Calculated properties

At the r2SCAN level, Ag₆ZnGa₂ in C2/m, No. 12 shows an interband ε2 (0.5 eV) of 126, an interband ε2 (0.75 eV) of 69, an interband ε2 (1 eV) of 41, an interband ε2 (1.25 eV) of 29, an interband ε2 (1.5 eV) of 20 and an interband ε2 (2 eV) of 12.
At the r2SCAN+rVV10 level, CsPbRuBr₆ in C2, No. 5 shows a mean Bader charge (Cs) of 0.86 e, a mean Bader charge (Pb) of 1.19 e, a mean Bader charge (Ru) of 0.95 e and a mean Bader charge (Br) of -0.50 e.
Experiment gives Sr2GeSe4 (Ama2) a band gap of 2.0 eV (optical). At the r2SCAN + SOC level, Sr₂GeSe₄ in P2₁, No. 4 shows a r2SCAN gap with the coupling of 2.02 eV.
At the r2SCAN level, CaNi4P3 in P4/mmm shows a reflectance (450 nm) of 40 %, a reflectance (550 nm) of 43 %, a reflectance (633 nm) of 40 % and a reflectance (650 nm) of 42 %.
According to r2SCAN+rVV10, KCu2NbSe4 in Ama2 has an elastic constant (C44) of 10.0 GPa, an elastic constant (C55) of 10.1 GPa and an elastic constant (C66) of 7.3 GPa.
At the r2SCAN+rVV10 level, CsCoS₂ in C2/m, No. 12 shows a hole mass (along b) of 1.1 m_e and a hole mass (at 2° from c) of 4.1 m_e.
According to r2SCAN, HoAgPb in P6₃mc, No. 186 has a bulk modulus of 72 GPa.
According to r2SCAN, Mg5AgZn2 in I4/mcm has a mean Bader basin volume (Mg) of 8.2 Å³, a mean Bader basin volume (Ag) of 46.7 Å³ and a mean Bader basin volume (Zn) of 33.9 Å³.
At the r2SCAN level, Sc₃AlC₃ in Pnma, No. 62 shows a nearest neighbours (Al–C) of 2.01 Å and a nearest neighbours (Sc–C) of 2.28 Å.
At the r2SCAN level, titanium niobate in Cm, No. 8 shows a r2SCAN gap without the coupling of 2.50 eV.
At the r2SCAN level, PdAu7In4 in P-1 shows a mean Bader charge (Pd) of -0.27 e, a mean Bader charge (Au) of -0.44 e and a mean Bader charge (In) of 0.83 e.
At the r2SCAN level, La₂Fe₃Al₉ in C2/c, No. 15 shows a plasma frequency of 2.00 eV, a rms Fermi velocity of 2.33 ×10⁵ m/s, a resistivity times mean free path of 31.9 ×10⁻¹⁶ Ω m², a lowest plasma frequency of 1.62 eV, a highest plasma frequency of 2.25 eV and a resistivity times mean free path along best axis of 27.2 ×10⁻¹⁶ Ω m².